Calculated properties

Cu1 In1 S3 Zr1 (Pnma) | HSE | computed least direct gap: 1.11 eV | computed band gap with spin-orbit coupling: 1.10 eV
(-122)-oriented F1 Mg1 N1 Se2 Y2 surface (P-1) | r²SCAN | adsorption energy of whole H2 in r2SCAN: -0.18 eV
Ca2 Ge3 O8 (R-3c) | r²SCAN | formation energy: -2.3 eV per atom
In4 Se5 (Cmcm) | r2SCAN+rVV10 | magnetic moment: 0.0 μB per atom
La24V7O45(BO3) (P1) | HSE (remark: the magnetic order is undecided) | magnetic moment: 0.2 μB per atom
(110)-oriented Au1 F47 Sb16 surface (Cm) | r2SCAN+rVV10 | surface energy: 0.3 J/m²
(001)-oriented Al7 Os1 Ru5 surface (I4mm) | r²SCAN | surface energy: 1.5 J/m²
O2 Te1 (Ia-3), carriers: electrons | HSE06 with spin-orbit coupling where it matters, over all directions | electron effective mass: 0.42 electron masses
(103)-oriented Ni2 Pr1 Sb2 surface (P4/nmm), spin-paired calculation | r²SCAN | surface energy: 0.9 J/m²
BaZr2Al2O (P4/mmm) | r²SCAN | bulk modulus: 73 GPa
Fe1 Se4 Tb2 (Pnma), neutral Tb vacancy (V_Tb), in the terbium-rich limit | r²SCAN | formation energy: 5.5 eV
Li2TaNbO4 (Pm) | HSE06 with spin-orbit coupling | computed band gap: 0.9 eV
mullite-type Bi2Ga4O9 | r2SCAN+rVV10 | volume: 13 Å³ per atom; vs observed: volume 12.95 Å³/atom (300 K, diffraction)
In3 Pd4 Zn1 (P4/mmm) | r²SCAN | density: 10.43 g/cm³ | energy above competing phases: 22 meV/atom | cohesive energy: 3.68 eV/atom | states at Fermi level: 0.33 per eV per atom
Cs1 Sc12 Te15 (P-62m) | r2SCAN+rVV10 | formation energy: -1.4 eV per atom
(110)-oriented Ce3 Ni3 Sb4 surface (I-43d) | RPBE | adsorption energy of H by RPBE: -0.59 eV